Computed values

trigonal intermetallic Pd2Ga3 (P-3m1), in the Pd2Al3 lattice | HSE06 (remark: without LO-TO splitting) | maximum zone-center phonon frequency (no LO-TO splitting) 228 cm^-1
tetragonal intermetallic IrCuAl4 (P4/mcc) | PBEsol (remark: without LO-TO splitting) | maximum zone-center phonon frequency (no LO-TO splitting) 353 cm^-1
orthorhombic intermetallic HfTaMo4 (Cmmm) | PET-MAD-S 1.6 (machine-learned potential) (remark: without LO-TO splitting) | maximum zone-center phonon frequency (no LO-TO splitting) 261 cm^-1
tetragonal intermetallic SrZn2MgGa (I4mm) | PBEsol (remark: without LO-TO splitting) | maximum zone-center phonon frequency (no LO-TO splitting) 258 cm^-1
hexagonal intermetallic BaZnGa (P63/mmc), in the SrZnGa lattice | HSEsol (remark: doubtful: it relaxed to a cell whose proportions differ from the given one's by over 8%; without LO-TO splitting) | maximum zone-center phonon frequency (no LO-TO splitting) 198 cm^-1
tetragonal LaAgOSe (P4/nmm), ε_[001] = +1%, uniaxial | HSE06 (remark: without LO-TO splitting) | maximum zone-center phonon frequency (no LO-TO splitting) 442 cm^-1
trigonal PbAg2Se2 (lead silver selenide) (P-3m1) | PBEsol (remark: without LO-TO splitting) | maximum zone-center phonon frequency (no LO-TO splitting) 165 cm^-1
hexagonal LaCdSi (lanthanum cadmium silicide) (P63/mmc) | PBEsol (remark: without LO-TO splitting) | maximum zone-center phonon frequency (no LO-TO splitting) 306 cm^-1
trigonal YZrAu2Ge2 (yttrium zirconium gold germanide) (P3m1) | PBEsol (remark: without LO-TO splitting) | maximum zone-center phonon frequency (no LO-TO splitting) 203 cm^-1
tetragonal LaY2O4I (P4/mmm), in the LaSb2O4I lattice | PBEsol (remark: without LO-TO splitting) | maximum zone-center phonon frequency (no LO-TO splitting) 542 cm^-1
tetragonal intermetallic Ti2Cd (I4/mmm), in the Ti2Ir lattice | HSE06 (remark: without LO-TO splitting) | maximum zone-center phonon frequency (no LO-TO splitting) 370 cm^-1
trigonal ScCu2InO4 (scandium copper indium oxide) (P-3m1) | r²SCAN (remark: without LO-TO splitting) | maximum zone-center phonon frequency (no LO-TO splitting) 737 cm^-1
Ti3Ru (Immm) | PBEsol (remark: without LO-TO splitting) | maximum zone-center phonon frequency (no LO-TO splitting) 289 cm^-1
TiNi2Al (Fm-3m) | HSE06 (remark: without LO-TO splitting) | maximum zone-center phonon frequency (no LO-TO splitting) 325 cm^-1
TaHfW3 (I4mm) | SevenNet-l3i5 (machine-learned potential) (remark: without LO-TO splitting) | maximum zone-center phonon frequency (no LO-TO splitting) 178 cm^-1
Cd4Hg3S6Se (R3m) | r²SCAN (remark: without LO-TO splitting) | maximum zone-center phonon frequency (no LO-TO splitting) 292 cm^-1
trigonal CrTiSi3C5 (P3m1) | N12 (remark: without LO-TO splitting) | maximum zone-center phonon frequency (no LO-TO splitting) 829 cm^-1
ZB GaAs, +2.25% shear, axes [001] and [110] | GFN1-xTB (tight binding) (remark: without LO-TO splitting) | maximum zone-center phonon frequency (no LO-TO splitting) 217 cm^-1 [observed: unstrained GaAs (F-43m): highest zone-centre phonon = 267.5 cm⁻¹ (zone-centre TO phonon)]
cubic NiAuTe (nickel gold telluride) (F-43m) | r²SCAN (remark: without LO-TO splitting) | maximum zone-center phonon frequency (no LO-TO splitting) 172 cm^-1
rhombohedral Ag3VS3Se (R3m) | PBEsol (remark: without LO-TO splitting) | maximum zone-center phonon frequency (no LO-TO splitting) 392 cm^-1
rhombohedral In7PAs6 (R3m), external pressure of 6 GPa | r²SCAN (remark: without LO-TO splitting) | maximum zone-center phonon frequency (no LO-TO splitting) 348 cm^-1
tetragonal ScNbV2P2 (scandium niobium vanadium phosphide) (I4mm) | r²SCAN (remark: without LO-TO splitting) | maximum zone-center phonon frequency (no LO-TO splitting) 391 cm^-1
monoclinic Sc6Lu2InS3 (scandium lutetium indium sulfide) (C2/m) | MACE-MPA-0 (machine-learned potential) (remark: without LO-TO splitting) | maximum zone-center phonon frequency (no LO-TO splitting) 344 cm^-1
Mn3Pb (Pm-3m) | PBEsol (remark: not the ground state; without LO-TO splitting) | maximum zone-center phonon frequency (no LO-TO splitting) 247 cm^-1
rhombohedral Al5P3BiSb (R3m) | r²SCAN (remark: without LO-TO splitting) | maximum zone-center phonon frequency (no LO-TO splitting) 443 cm^-1
orthorhombic BiSbIn2O6 (Pmn21), ε_[001] = +2%, uniaxial | PBEsol (remark: without LO-TO splitting) | maximum zone-center phonon frequency (no LO-TO splitting) 556 cm^-1
BSH (P21/m) | vdW-DF3-opt1 (remark: without LO-TO splitting) | maximum zone-center phonon frequency (no LO-TO splitting) 2575 cm^-1
monoclinic HgBeZn2S2Se2 (P2), +3% shear, axes [001] and [010] | r²SCAN (remark: without LO-TO splitting) | maximum zone-center phonon frequency (no LO-TO splitting) 466 cm^-1
tetragonal intermetallic Cd2Cu (I4/mmm) | SevenNet-l3i5 (machine-learned potential) (remark: doubtful: it relaxed to a cell whose proportions differ from the given one's by over 8%; without LO-TO splitting) | maximum zone-center phonon frequency (no LO-TO splitting) 156 cm^-1
monoclinic Li2GeSe3 (Cc) | MACE-MPA-0 (machine-learned potential) (remark: without LO-TO splitting) | maximum zone-center phonon frequency (no LO-TO splitting) 358 cm^-1
TaMo5 (P2/m), -2% uniaxial strain along [100] | r²SCAN (remark: without LO-TO splitting) | maximum zone-center phonon frequency (no LO-TO splitting) 277 cm^-1
orthorhombic intermetallic LaPd4Zn (Cmmm) | r²SCAN (remark: without LO-TO splitting) | maximum zone-center phonon frequency (no LO-TO splitting) 249 cm^-1